PBE gives AuCuSn2 intermetallic in P-3m1, no. 164 a formation enthalpy of -0.12 eV/atom.
LDA predicts that ScAlN2 in P3m1 has a formation enthalpy of -1.83 eV/atom.
r2SCAN predicts that ruthenium cobalt silicide (RuCoSi2) in P4/mmm, no. 123 has a formation enthalpy of -0.44 eV/atom.
SevenNet-0 (machine-learned potential) predicts that LiIS3 in P6_3, no. 173 has a formation enthalpy of -0.07 eV/atom.
PBEsol predicts that magnesium zinc oxide (Mg3ZnO4) in Pm-3m, no. 221 has a formation enthalpy of -2.44 eV/atom.
LDA gives L10 NbIr a formation enthalpy of -0.54 eV/atom.
vdW-DF gives calcium molybdenum arsenide (CaMo2As2) in I4/mmm, no. 139 a formation enthalpy of -0.38 eV/atom.
PBEsol gives magnesium zinc selenide (MgZnSe2) in P3m1, no. 156 a formation enthalpy of -0.92 eV/atom.
r2SCAN gives nickel silver germanide (Ni2AgGe) in Fm-3m, no. 225 a formation enthalpy of 0.04 eV/atom.
PBEsol gives MoWC2 in R-3m a formation enthalpy of 0.14 eV/atom.
PBEsol predicts that vanadium palladium silicide (VPdSi) in P4/nmm, no. 129 has a formation enthalpy of -0.17 eV/atom.
PBEsol predicts that Nb2Zr2CN in P4mm, no. 99 has a formation enthalpy of -0.71 eV/atom.
r2SCAN gives Nb2WCN2 in P-6m2, no. 187 a formation enthalpy of -0.74 eV/atom.
PBEsol gives niobium titanium carbide (NbTi2C3) in P-3m1, no. 164 a formation enthalpy of -0.85 eV/atom.
PET-OMAD-S (machine-learned potential) predicts that sodium lithium sulfide (Na7LiS4) in P-43m, no. 215 has a formation enthalpy of -1.09 eV/atom.
LDA predicts that tantalum arsenide (TaAs2) in I4/mmm, no. 139 (remark: doubtful: it includes the strain energy of another functional's geometry) has a formation enthalpy of -0.33 eV/atom.
PBE predicts that AlB3P4 in P-43m, no. 215 has a formation enthalpy of -0.25 eV/atom.
PBEsol predicts that lanthanum copper arsenide (LaCuAs2) in P4/nmm, no. 129 has a formation enthalpy of -0.89 eV/atom.
LDA predicts that zinc-blende CdS in F-43m, no. 216 has a formation enthalpy of -0.68 eV/atom. Measurements on it find a formation enthalpy of -147.6 kJ/mol (powder, 298 K, oxide melt drop solution calorimetry).
PBEsol predicts that Sc2InN3 in I4/mmm has a formation enthalpy of -1.32 eV/atom.
PBEsol gives Au4BiPb intermetallic in F-43m, no. 216 a formation enthalpy of -0.07 eV/atom.
PBEsol predicts that NaCl-type LaTe has a formation enthalpy of -1.60 eV/atom. Measurements on it find a formation enthalpy of -279.2 kJ/mol (298 K, Knudsen effusion mass spectrometry).
r²SCAN+rVV10 gives AuCu3-type ScIn3 in Pm-3m, no. 221 (remark: doubtful: it includes the strain energy of another functional's geometry) a formation enthalpy of -0.42 eV/atom.
PBEsol gives BaLi3 intermetallic in Fm-3m, no. 225 a formation enthalpy of 0.12 eV/atom.